DFT results

Ba16OTe15 (Im-3m) by r2SCAN+rVV10 -> volume 41.8 Å³ per atom
ZrGeO4 (I41/a) by PBEsol -> shear modulus 91 GPa, Young's modulus 240 GPa
Co6GeSi (R-3m) by r²SCAN -> net moment 1.09 μB per atom
LuNb4Se8 (P6_3/mmc) by r2SCAN+rVV10 (remark: the magnetic order is undecided) -> net moment 0.04 μB per atom
Zr(TeO3)2 (P2_1/c) by r²SCAN (remark: without LO-TO splitting) -> top optical phonon 875 cm⁻¹
Pb2Bi2O4Te (I4/mmm) by HSE06 -> calculated band gap 0.37 eV
calcite-type AlBO3 (R-3c), (10-14) surface by r²SCAN -> surface energy 1.06 J/m²
PdPt5 (P-3m1), (0001) surface plane by r²SCAN -> work function 5.16 eV
rock salt columbium carbide (Fm-3m), dilute Re impurity by r²SCAN -> heat of solution of Re on Nb's site 1.55 eV, heat of solution of Re on Nb's site at saturation 1.68 eV, change of volume by one atom of Re on Nb's site -2.7 Å³, binding energy of Re on Nb's site with a vacancy 0.43 eV
AlTiSbO6 (Pnc2) by r²SCAN -> energy of formation -2.63 eV per atom
Ru3Al2Si (Cmmm) by r²SCAN -> bulk modulus 242 GPa
RbHf2NbN4 (P6_3mc) by r²SCAN -> energy of formation -1.39 eV per atom
Mg4CdS5 (I4/m) by r²SCAN -> shear modulus 52 GPa, Young's modulus 128 GPa
scheelite-type hafnium germanate by derived from HSE06, and from the study of self-trapping (r2SCAN, with the carrier's self-interaction removed), with any spin-orbit correction -> calculated band gap, with any spin-orbit shift, less the depth of the self-trapped electron's level 4.18 eV
Zn15SiSe6S10 (R3m) by r2SCAN+rVV10 -> bulk modulus 70 GPa
CsMo2O4F5 (C2/c) by HSE06+D3 -> volume 17.0 Å³ per atom
CsRbPbS3 (P-1), (10-1) surface plane by r²SCAN -> surface energy 0.19 J/m²
Rb2InGaF6 (Fm-3m) by r²SCAN -> energy of formation -2.77 eV per atom
Mg2PN3 (Cmc2_1), atoms: as cut by DD-RSH-CAM -> calculated band gap by DD-RSH-CAM 6.06 eV [experiment: band gap = 5.0 eV (powder, diffuse reflectance)]
Na2AgAs (Pnma) by HSE06 -> calculated band gap 1.39 eV
CaPd3O7 (R-3) by r2SCAN+rVV10 -> density 5.53 g/cm³, energy above competing phases 91 meV/atom, cohesive energy 4.24 eV/atom
neodymium dititanate pyrochlore by r²SCAN -> density 5.99 g/cm³, energy above competing phases 45 meV/atom [experiment: Nd2Ti2O7 (P21/m): density = 5850 kg/m³]
NbMo2O6 (P4_2/mnm) by HSE06 -> calculated band gap 0.55 eV
Pr3Nd2Ge3 (P6_3/mcm), (10-12) surface plane by r²SCAN -> work function 3.14 eV
Be2BPN4 (I-4), (100) surface plane by r²SCAN -> surface energy 4.07 J/m²
K4Li3Tl2Ga3F18 (Immm) by DD-r2SCANH with spin-orbit coupling -> excess of the least direct gap over the band gap by DD-r2SCANH 0.13 eV
Cu6InO8 (Fm-3m) by r²SCAN -> density 5.42 g/cm³, energy above competing phases 15 meV/atom, cohesive energy 4.15 eV/atom, states at Fermi level 0.15 per eV per atom
Sn3VMo3SbO16 (Pm) by r²SCAN -> energy of formation -1.93 eV per atom
CaAu2HfO4 (P2/m) by r²SCAN -> net moment 0.00 μB per atom
AlGe14P (Pm) by r²SCAN -> density 4.94 g/cm³, cohesive energy 3.89 eV/atom
PmCd2F7 (P-1), (01-10) surface plane by r2SCAN+rVV10 -> surface energy 0.83 J/m²
wurtzite ZnO (P63mc), (10-10) surface by r2SCAN+rVV10 -> semilocal electron affinity 5.02 eV, semilocal ionisation energy 6.21 eV [experiment: electron affinity = 4.6 eV ((10-10) face), ionisation energy = 7.82 eV ((10-10) face)]